First-principles data

1. β-H2CdO2, freestanding sheet, thickness of 4 layers: PBE+D3(BJ) electron effective mass m* 0.29 mₑ
2. HfNbN2 [P-3m1], (11-20) surface, 6.0 Å film: PBE (remark: doubtful: it includes the strain energy of another functional's geometry) E_surf 2.6 J/m²
3. ordered Ga0.2Al0.8 [C2/m]: MACE-MPA-0 (machine-learned potential) lowest optical-branch frequency at the BZ center (negative for an imaginary mode) 74.63 cm-1
4. B2 LiHg, (110)-oriented surface, t_film = 6.9 Å: WC (remark: doubtful: it includes the strain energy of another functional's geometry) E_surf 0.6 J/m²
5. titanium monosilicide (TiSi), (100)-oriented film, about 7 Å thick, with zirconium in place of the outermost titanium: r²SCAN theoretical E_gap 0.0 eV
6. beta-GaS [P63/mmc], sheet, 2 layers: PBE+D3(BJ) electron affinity (EA) 3.8 eV
7. C54 titanium disilicide [Fddd], (001)-oriented surface, t_film = 12.7 Å: PBEsol E_vac − EF 3.7 eV; vs expt.: TiSi2 (Fddd): work function = 3.95 eV
8. ferroelectric orthorhombic zirconia, (100)-oriented surface, t_film = 7.9 Å: r2SCAN+rVV10 (remark: doubtful: the cells may differ in a second way, such as a distortion that only some of them made, so their differences needn't come from the stated change) ionisation energy 7.6 eV
9. HfWC [P3m1]: SevenNet-0 (machine-learned potential) VRH shear modulus G 75.65 GPa, isotropic Young's modulus in the Voigt–Reuss–Hill (VRH) scheme 206.1 GPa, elastic stiffness constant C11 345.3 GPa, elastic stiffness constant C12 174.8 GPa, elastic stiffness constant C13 199.1 GPa, elastic stiffness constant C33 422.5 GPa
10. M'-yttrium tantalate [P2/c], (010)-oriented surface, t_film = 5.4 Å: MACE-MPA-0+D3(BJ) (machine-learned potential) E_surf 0.8 J/m²
11. TiTaAg3Al3 [Pmm2], neutral Al-on-Ti antisite, 32-atom cell, from the pure elements: PBEsol energy of formation -0.2 eV
12. Cr3CoS4Br4 [Amm2], freestanding sheet, thickness of 2 layers: rev-vdW-DF2 (remark: doubtful) E_vac − EF 6.0 eV
13. Mo4S3Se4Te [Pm]: PBE theoretical maximum bandgap in the neighbourhood of the Fermi energy 0.662 eV, theoretical HOMO-LUMO gap 0.662 eV
14. cesium tin(IV) iodide (Cs2SnI6) [Fm-3m], (111)-oriented surface, t_film = 13.9 Å: PBE0@PBE ionisation energy 6.8 eV; vs expt.: Cs2SnI6 (Fm-3m): ionisation energy = 5.94 eV (powder, 300 K, UPS)
15. Na3AuS2 [R-3c], neutral Li_i defect, pure-element reservoirs, 24-atom supercell: PET-OMat-S (machine-learned potential) energy of formation 0.0 eV
16. HfTi2N3 [P-3m1], (10-10)-oriented surface, t_film = 7.9 Å: AM05 (remark: doubtful: it includes the strain energy of another functional's geometry) E_surf 3.0 J/m²
17. CsGaS2-mC16, neutral V_S defect, pure-element reservoirs, 32-atom supercell: PET-OMat-S+D3(BJ) (machine-learned potential) energy of formation 2.6 eV
18. monoclinic GaAlO3 [C2/m], (100)-oriented surface, t_film = 11.7 Å: PBE theoretical E_gap 3.1 eV; vs expt.: GaAlO3 (alloy, R-3c): band gap = 6.45 eV (film, XPS energy-loss onset)
19. 3R-molybdenum diselenide, freestanding sheet, thickness of 3 layers: PBE+D3(BJ) (remark: doubtful) ionisation energy 5.0 eV
20. half-Heusler MnPtSn [F-43m]: r²SCAN density of electronic states g(E) within roughly 0.4 eV on either side of the Fermi level 0.514 states/eV per atom, spin polarization P close to the Fermi level -18.96 %, highest spin moment of any atom 4.073 Bohr magnetons; vs expt.: ordered moment = 3.52 μB (cubic half-Heusler, for Mn, 2 K, powder neutron diffraction)
21. TaNb2Si6 [C222]: PET-OMat-S (machine-learned potential) bulk elastic modulus 175 GPa
22. TaW3Se8 [Pmm2]: rev-vdW-DF2 density of electronic states g(E) within roughly 0.4 eV on either side of the Fermi level 0.262 states/eV per atom
23. titanium orthosilicate (TiSiO4) [Cmmm], (010)-oriented surface, t_film = 12.6 Å: vdW-DF-cx ionisation energy 7.7 eV
24. α-silver(II) fluoride, freestanding sheet, thickness of 2 layers: PBE+D3(BJ) avg. NN distance rNN 2.082 angstrom, z_max − z_min of the atomic positions 4.505 angstrom, average layer-to-layer distance 3.055 angstrom
25. PbGe [F-43m], (110)-oriented surface, t_film = 9.1 Å: AM05 (remark: doubtful) density of electronic states g(E) within roughly 0.2 eV on either side of the Fermi level 0.174 states/eV per atom
26. In4GaSb2As3 [Cm]: PET-OMat-S (machine-learned potential) E_form -0.2 eV atom⁻¹
27. ZnSiN2 [R3m], (11-20) surface, 7.6 Å film: vdW-DF-cx (remark: doubtful: it includes the strain energy of another functional's geometry) E_surf 1.6 J/m²
28. YSc2InN4 [I-4m2], Pb_Sc defect (site 2 of 2), 1/8 substitution: RPBE (remark: doubtful: the moment doesn't fit the electron count, so bands are partly filled on this k-mesh) M_tot per cell 0.621 Bohr magnetons, highest spin moment of any atom 0.112 Bohr magnetons
29. manganese sulfide (MnS) [Fm-3m]: PET-OMat-S (machine-learned potential) atomic volume 15 Å^3/atom; vs expt.: MnS (F-43m): volume = 21.95 Å³/atom (diffraction)
30. LaSn2 [Cmmm], (100)-oriented surface, t_film = 9.1 Å: PBEsol E_vac − EF 3.5 eV
31. W14TaMo [I-42m]: PBE+SOC theoretical E_gap 0.0 eV
32. 2H-vanadium ditelluride [P6_3/mmc], freestanding sheet, thickness of 4 layers: r²SCAN net spin moment 0.3 μ_B/atom